{"compound": "CoPt5", "space_group": "Amm2", "method": "PET-OMat-S (machine-learned potential)", "cell volume per atom [Å^3/atom]": 15}
{"compound": "SnHfO₄", "space_group": "P4̄m2", "system": "12 GPa", "method": "MS2", "cell volume per atom [Å^3/atom]": 11}
{"compound": "ZrTi₂Se₅Te", "space_group": "P3m1", "system": "(0001) biaxial strain, ε = -1.5%", "method": "rev-vdW-DF2", "cell volume per atom [Å^3/atom]": 23}
{"compound": "fluorite-type strontium chloride", "space_group": "Fm3̄m", "method": "PET-OMAD-S+D3(BJ) (machine-learned potential)", "cell volume per atom [Å^3/atom]": 26, "experiment": "volume = 28.23 Å³/atom (diffraction)"}